GGA-PBEsol run on klockmannite CuSe [P6₃/mmc, No. 194], at 9 GPa finished: relative volume variation = -8.908 %
DFT-LDA run on Nb3Si [Pm-3m] finished: calculated energy band gap = 0.00 eV [experiment: band gap 0 eV (Cu3Au type, a metal, no gap)]
GGA-PBE run on GaAlN₂ [P3m1, No. 156] finished: relative permittivity εr (electronic contribution, averaged over directions) = 5.085, directionally averaged long-wavelength refractive index = 2.255, refractive index difference ne − no = 0.035 [experiment: Al0.5Ga0.5N (alloy, P63mc): electronic permittivity 4.4 (film, in the basal plane, infrared ellipsometry)]
PET-OMat-S (machine-learned potential) run on MnCdTe₂ [R3m, No. 160], at 0.5 GPa (remark: not the ground state) finished: volume per atom = 33.7 A^3/atom
DFT-LDA run on HfFe6Ga6 [Immm], -1.5% biaxial strain in the (001) plane finished: calculated energy band gap = 0.00 eV
DFT-LDA run on CdZnSe2 [P-4m2] finished: elastic constant C33 = 85.71 GPa, elastic constant C44 = 31.57 GPa, Poisson's ratio (Voigt–Reuss–Hill average) = 0.344, longitudinal wave velocity of the polycrystalline aggregate = 4.055 km s⁻¹, isotropic aggregate VS = 1.977 km s⁻¹, ΘD (elastic) = 228.9 K
GGA-PBE run on GeSi₂N₄ [Cc, No. 9], -0.8% uniaxial strain along [100] finished: calculated energy band gap = 3.22 eV
r²SCAN+D3(BJ) run on YIn₄N₅ [C2/m, No. 12] finished: volume per atom = 12.9 A^3/atom